Simulation summary

compound, space group, case, theory, remark, result, measured
zinc-blende ZnSe, "F-43m, no. 216", -, derived from G₀W₀@HSE06, -, widening of HSE06's gap by G0W0 0.58 eV, -
rhombohedral aluminum carbide, -, -, diffusion Monte Carlo on cohesion (with LDA's fixed nodes), -, cohesive energy by diffusion Monte Carlo 5.54 eV per atom, -
CsDyCdSe3, "Cmcm, no. 63", -, "G₀W₀@r2SCAN, before the exciton", 4f levels left out, "theoretical band gap by G0W0, before the exciton 3.71 eV", -
CaPrNi2O6(121), "P21/m, no. 11", -, DFT (r2SCAN), -, work function 6.1 eV, -
NbAu(110), "P4/nmm, no. 129", -, DFT (r2SCAN), -, surface energy 1.7 J/m2, -
Cr3AlC2 MAX phase, P63/mmc, -, DFT (PBEsol), -, volume 10 Å³/atom, -
ZnTi3N2, "P63/mmc, no. 194", -, DFT (r2SCAN), -, theoretical band gap 0.0 eV, -
ordered Na0.5Li0.5FeSi2O6, "C2, no. 5", -, r2SCAN+U, -, formation energy -2.7 eV/atom, -
Hf2Ti2C3(101), "C2/m, no. 12", -, DFT (r2SCAN), -, work function 3.5 eV, -
Cr3GaN, P-4m2, (111) surface, DFT (r2SCAN), -, surface energy 1.8 J/m2, -
TlAuS2, P4/mbm, -, AFQMC on cohesion (against r2SCAN), -, correction by AFQMC to the cohesive energy 0.07 eV per atom, -
BaCuV2O7, Pnma, -, r2SCAN+U, -, volume 14 Å³/atom, volume 14.17 Å³/atom (diffraction)